Computed values

- MgSc<sub>3</sub>Au<sub>2</sub> in P4/mmm: HSE06 computed band-gap energy 0.00 eV
- Sr4Ti3O10 in I4/mmm, at 9 GPa: HSE06 computed band-gap energy 3.38 eV [experiment: Sr4Ti3O10 (I4/mmm): band gap = 3.39 eV (film, 49.3 nm, in the basal plane, ellipsometry and reflectivity)]
- Li<sub>2</sub>MnCl<sub>4</sub> in I-42m, ↑↑ spin arrangement: MS0 computed band-gap energy 4.11 eV
- PdAg<sub>2</sub>Cu<sub>3</sub>Sn<sub>6</sub> in P3m1, uniaxial strain ∥ [0001]: +1%: PBEsol computed band-gap energy 0.00 eV